With PET-OMAD-S (machine-learned potential), we obtain for CdHgSe₄Zn₂ [P3m1] a lowest optical phonon at the zone centre (negative if imaginary) of 23.22 cm⁻¹. With PBE+D3(BJ), we obtain for O₂SbTl [P4mm] a hole mass (harmonic mean over directions) of 0.787 m_e, a shear modulus (Hill average) of 25.26 GPa, a Young's modulus (Hill average) of 62.56 GPa, an elastic constant C11 of 99.23 GPa and an elastic constant C12 of 76.80 GPa. With DFT-PBE, we obtain for Mo₂ReS₈W [P3m1] a density of states within about 0.4 eV of the Fermi level of 0.256 states/eV per atom and a largest spin moment on one atom of 0.000 μB. With MEAM (force field), we obtain for Fe₂MnNi₅ [C222] a volume of 11.4 Å³ per atom. With DFT-PBEsol, we obtain for Ba₃Mn₂N₆Sr₃ [P6̄] (+3% biaxial strain in the (0001) plane) a computed band gap of 0.00 eV. Calculations on Ag₁₁NiSbSn₃ [Pm] with DFT-r2SCAN yield a density of states within about 0.4 eV of the Fermi level of 0.294 states/eV per atom. With PBE+D3(BJ), we obtain for C₂PTa [P3m1] a volume of 13.0 Å³ per atom. Experimentally, Ag2O2Pd (Immm) has a volume of 13.56 Å³/atom (diffraction). With SevenNet-0 (machine-learned potential), we obtain for Ag₂O₂Pd [Immm] a volume of 14.4 Å³ per atom. With PET-OMat-S (machine-learned potential), we obtain for TiMoSi2 [Pmm2] a bulk modulus of 168 GPa. With DFT (LDA), we obtain for N₇NbTi₄Zr₂ [R3̄m] (+1% biaxial strain in the (0001) plane) a density of states within about 0.4 eV of the Fermi level of 0.406 states/eV per atom. With PET-OMat-S (machine-learned potential), we obtain for InGa2N3 [C222] a volume of 13.1 Å³ per atom. Calculations on SSe₃Sn₂ [P3m1] with MACE-MPA-0+D3(BJ) (machine-learned potential) yield a shear modulus (Hill average) of 17.77 GPa, a Young's modulus (Hill average) of 44.67 GPa, an elastic constant C11 of 98.27 GPa, an elastic constant C12 of 33.33 GPa, an elastic constant C13 of 8.56 GPa and an elastic constant C33 of 31.21 GPa. As measured, AlSb (F-43m) has a transverse speed of sound of 2.84 km/s and a Debye temperature of 292 K (referred to 0 K). Calculations on wurtzite AlSb [P63mc] with DFT-r2SCAN yield a transverse speed of sound in a polycrystal of 2.759 km/s and an elastic Debye temperature of 295.3 K. Calculations on Ba₃O₉Ti₂Zr [Pmm2] (+2% uniaxial strain along [001]) with SCAN yield a mean electron mass of 0.80 electron masses. Calculations on a sheet of HfS2 with DFT-r2SCAN yield an electron affinity of 5.08 eV. With rev-vdW-DF2, we obtain for a 2D sheet of germanium telluride (GeTe) a hole mass (harmonic mean over directions) of 0.153 m_e. Calculations on BePb₂SrTi [P4/nmm] (-0.75% biaxial strain in the (001) plane) with DFT-PBE yield a volume of 24.5 Å³ per atom. With MACE-MPA-0 (machine-learned potential), we obtain for CuPt-ordered GaInSb₂ (at 4 GPa) a volume of 30.5 Å³ per atom. With Stillinger-Weber (force field), we obtain for HgSeTeZn [Pmm2] (+0.5% biaxial strain in the (100) plane) a lowest optical phonon at the zone centre (negative if imaginary) of 79.43 cm⁻¹. Calculations on CMoNNb [R3m] with PET-MAD-S 1.6 (machine-learned potential) (remark: without LO-TO splitting) yield a top optical phonon of 636 cm⁻¹. With DFT-PBE, we obtain for Cd₄S₃Se [Cm] (-4.5% biaxial strain in the (001) plane) a lattice constant a of 14.96 Å, a lattice constant b of 4.056 Å, a lattice constant c of 7.545 Å, a density of 5.014 g/cm³, a mean distance to the nearest neighbour of 2.550 Å and a shortest distance from S to its first shell of neighbours of 2.533 Å. With DFT-PBE, we obtain for iron(III) tantalate (FeTaO₄) [P2₁/c] a lattice constant a of 5.623 Å, a lattice constant b of 4.744 Å, a lattice constant c of 5.632 Å, a density of 7.309 g/cm³, a mean distance to the nearest neighbour of 1.996 Å and a β of the conventional cell of 114.5 °. With DFT-r2SCAN, we obtain for InGa3P3As [P3m1] a shear modulus (Hill average) of 46.04 GPa, a Young's modulus (Hill average) of 115.6 GPa, an elastic constant C11 of 144.3 GPa, an elastic constant C12 of 51.27 GPa and an elastic constant C13 of 36.14 GPa. With DFT-PBE, we obtain for Na2HI [P4/mmm] (at 1 GPa) a mean electron mass of 0.45 electron masses. With DFT-PBEsol, we obtain for Al₈Mn₄Zr [I4/mmm] a volume of 13.9 Å³ per atom. Calculations on Cl₂CsTl [P3̄m1] with revPBE+SOC yield a computed smallest direct gap of 3.742 eV. With PET-MAD-S 1.6 (machine-learned potential), we obtain for Al₂AsSb [P4̄m2] (on the lattice of Al2PSb) a lowest optical phonon at the zone centre (negative if imaginary) of 75.75 cm⁻¹. Calculations on AgCd₃CoRu₃ [P4mm] with WC yield a net moment of 0.32 μB per atom. With SevenNet-l3i5 (machine-learned potential), we obtain for Pt₂Rh [P3̄m1] a volume of 15.4 Å³ per atom. Calculations on Nb₂O₈VW [C2/m] (-0.8% biaxial strain in the (100) plane) with revPBE (remark: not the ground state) yield a computed band gap of 0.00 eV. As measured, WO3 (P21/c) has an electron mass of 0.9 m_e (298 K, approximate value). With DFT-r2SCAN, we obtain for tungsten(VI) oxide (WO₃) [Pm3̄m] (remark: doubtful) a mean electron mass of 0.26 electron masses. Calculations on HgZn2SeTe2 [P3m1] (-3.6% biaxial strain in the (0001) plane, other dimensions held) with PBEsol0 yield a computed smallest direct gap of 0.471 eV.